Computed values

Compound & Symmetry & Case & experiment & Theory & Result \\
\hline
rhodochrosite (MnCO3) & R-3c & +2% biaxial strain in the (10-10) plane & unstrained MnCO3 (calcite, R-3c): ordered moment 5 μB (for Mn) & r2SCAN meta-GGA & largest spin moment on one atom 4.573 μB; energy relative to the unstrained cell 3.814 meV/atom; mean in-plane stress, positive in tension 3.235 GPa \\
CrCuS$_{2}$ & R3m & - & ordered moment 2.37 μB (for Cr, by neutron diffraction) & DFT (PBE) & largest spin moment on one atom 2.875 μB \\
Ag$_{3}$Fe$_{2}$Pd$_{3}$ & P4mm & lattice fixed to that of Fe$_{2}$Co$_{3}$Ag$_{3}$ & - & DFT (PBE) & largest spin moment on one atom 3.056 μB \\
CuEuZn$_{4}$ & Cmmm & - & - & PBE+U & largest spin moment on one atom 6.740 μB \\
Bi$_{2}$FeO$_{6}$Sc & R3 & - & - & PBE+U & largest spin moment on one atom 4.234 μB \\
spinel Cr$_{2}$FeO$_{4}$ & - & +2% (001) biaxial strain & - & DFT (PBEsol) & largest spin moment on one atom 3.050 μB; energy relative to the unstrained cell 6.164 meV/atom; mean in-plane stress, positive in tension 4.785 GPa \\
FeLa$_{2}$Rh$_{2}$Zn & Pnma & - & - & DFT (PBE) & largest spin moment on one atom 2.800 μB \\
CrN & I4/mmm & - & CrN (orthorhombic antiferromagnetic, Pnma): ordered moment 2.36 μB (for Cr, neutron diffraction) & DFT (PBE) & largest spin moment on one atom 2.092 μB \\
ordered NaMnP$_{0.5}$As$_{0.5}$ & P4mm & AFM stacking of FM (110) layers & - & r2SCAN meta-GGA & largest spin moment on one atom 3.442 μB \\
CoLi$_{2}$Mn$_{3}$O$_{8}$ & R3m & biaxially strained by +1% in the (0001) plane, cell otherwise fixed & - & DFT (PBEsol) & largest spin moment on one atom 2.407 μB; energy relative to the unstrained cell 2.156 meV/atom; mean in-plane stress, positive in tension 3.702 GPa \\
Fe2S3O12 & R-3 & +2% biaxial strain in the (0001) plane & unstrained Fe2S3O12 (monoclinic, P21/c): ordered moment 4.52 μB (for Fe, neutron diffraction) & DFT (PBE) & largest spin moment on one atom 3.974 μB \\
Na$_{2}$O$_{3}$V & Pnma & - & - & r2SCAN meta-GGA & largest spin moment on one atom 1.020 μB \\
AlF$_{7}$Na$_{2}$Ni weberite & - & - & AlF7Na2Ni (phase not stated): ordered moment 1.1 μB (for Ni, 4.2 K, neutron diffraction) & r2SCAN meta-GGA & largest spin moment on one atom 1.723 μB \\
CrNiO$_{4}$Zn & Imma & - & - & r2SCAN meta-GGA & largest spin moment on one atom 2.640 μB \\
MnO$_{8}$TlW$_{2}$ & P2/c & - & - & r2SCAN meta-GGA & largest spin moment on one atom 4.440 μB \\
FeCrO3 & R32 & - & - & PBE+U & largest spin moment on one atom 4.162 μB \\